Computed values

Q: What does r2SCAN give for Co substituting for Pt (next to 4 Al, 4 Ni and 4 Pt) in Pt4Ni3Al2 in C2/m (1 in 16)?
A: The lattice parameter along the a axis is 8.053 Å, the b is 3.839 Å, the cell length c is 7.909 Å, the avg. dopant–NN distance (12 neighbors) is 2.623 Å and the ΔV/V (per-atom volumes) is -0.381 %.

Task: estimate the PBEsol+D3(BJ) result for a (010)-oriented surface of monoclinic Ba$_{4}$SbBr$_{5}$ in C2/m (9.8 Å thick film).
Answer: electron affinity (EA) 2.86 eV

Q: What does r2SCAN give for the point defect $\mathrm{Rh_{i}}^{0}$ in orthorhombic Al$_{12}$RhRu in Amm2 (28-atom cell, μ$_{i}$ = μ$_{i}$(pure element)) (remark: doubtful: it includes the strain energy of another functional's geometry)?
A: The defect formation enthalpy ΔH$_{f}$ is -1.17 eV.

Q: What does MACE-MPA-0 (machine-learned potential) give for hexagonal Ni$_{3}$PtCo$_{3}$ in P6$_{3}$/m?
A: The bulk modulus B is 218 GPa.

Q: What does HSE06 give for a 2D form of CdCl$_{2}$?
A: The calculated largest eigenvalue gap in the neighborhood of the Fermi level is 5.173 eV and the calculated highest occupied to lowest unoccupied eigenvalue gap is 5.173 eV.

Measurements on undoped MoCaO4 (I41/a) find a band gap of 3.87 eV (powder, optical band gap).
Q: What does HSE06 give for the point defect $\mathrm{Ti_{Mo}}$ in powellite (MoCaO$_{4}$) (on 1 of 8 sublattice sites) (remark: doubtful: the run may have ended in a false, metastable or unconverged electronic or spin state)?
A: The calculated largest eigenvalue gap in the neighborhood of the Fermi level is 3.224 eV, the calculated highest occupied to lowest unoccupied eigenvalue gap is 0.000 eV and the largest local magnetic moment (spin contribution) is 0.426 μB.

Q: What does PET-OMat-S (machine-learned potential) give for a (101)-oriented surface of tetragonal Sc$_{6}$C$_{2}$Bi$_{3}$ in I4/mmm (4.3 Å thick film)?
A: The surface energy σ is 0.80 J m-2.

Q: What does r2SCAN+rVV10 give for a (010)-oriented surface of orthorhombic GaY$_{3}$Se$_{2}$ in Immm (14.4 Å thick film) (remark: doubtful: it includes the strain energy of another functional's geometry)?
A: The surface energy σ is 0.88 J m-2.

Task: estimate the r2SCAN result for a (010)-oriented surface of monoclinic GaScY$_{2}$N$_{4}$ in C2/m (6.5 Å thick film).
Answer: VBM depth below vacuum 3.35 eV

Task: estimate the MS-B86bl result for a neutral Pt vacancy in HfFe4Pt in F-43m (24-atom cell).
Answer: near-Fermi-level density of states (DOS, window half-width ≈ 0.4 eV) 0.850 states/eV per atom, spin polarisation near the Fermi level -37.54 % and largest local magnetic moment (spin contribution) 2.470 μB

Task: estimate the HSE12 result for the (100) surface of LaYSbO2 in I4mm (9.8 Å film).
Answer: near-Fermi-level density of states (DOS, window half-width ≈ 0.2 eV) 0.139 states/eV per atom

Q: What does r2SCAN+D3(BJ) give for orthorhombic In$_{2}$SeS in Imm2?
A: The formation enthalpy is -0.71 eV/atom.